How well do first-principles methods describe hexagonal BaTiS3 (P63/mmc)?

### Volume
| source | value | notes |
|---|---|---|
| measured | 22.92 Å³/atom | diffraction |
| HSE | 23.21 Å³/atom | calculated |
| LDA | 21.32 Å³/atom | calculated |
| GGA-PBE | 23.3 Å³/atom | calculated |
| WC | 22.14 Å³/atom | calculated |
| r²SCAN | 23.26 Å³/atom | calculated |
| GGA-PBEsol | 21.98 Å³/atom | calculated |
| SevenNet-0+D3(BJ) (machine-learned potential) | 22.3 Å³/atom | calculated |
| SevenNet-l3i5 (machine-learned potential) | 23.5 Å³/atom | calculated |
| r2SCAN+rVV10 | 22.8 Å³/atom | calculated |
| SevenNet-0 (machine-learned potential) | 23.56 Å³/atom | calculated |
| MACE-MPA-0 (machine-learned potential) | 23.62 Å³/atom | calculated |

### Lattice constant a
| source | value | notes |
|---|---|---|
| measured | 6.743 Å | 2H-BaNiO3 type |
| measured | 6.73 Å | BaNiO3 type, hexagonal axes, may be orthorhombic |
| measured | 6.756 Å | diffraction |
| GGA-PBE | 6.786 Å | calculated |
| r²SCAN | 6.777 Å | calculated |

### Band gap
| source | value | notes |
|---|---|---|
| measured | 0.35 eV | lowest absorption edge in polarised infrared transmission |
| HSE | 0.14 eV | calculated |
| AM05 | 0.00 eV | calculated |
| MS2 | 0.00 eV | calculated |
| LAK | 0.00 eV | calculated |
| r²SCAN | 0.00 eV | calculated |
| GGA-PBEsol | 0.00 eV | calculated |
| GGA-PBE | 0.00 eV | calculated |
| r2SCAN+rVV10 | 0.00 eV | calculated |
| WC | 0.00 eV | calculated |
| rev-vdW-DF2 | 0.00 eV | calculated |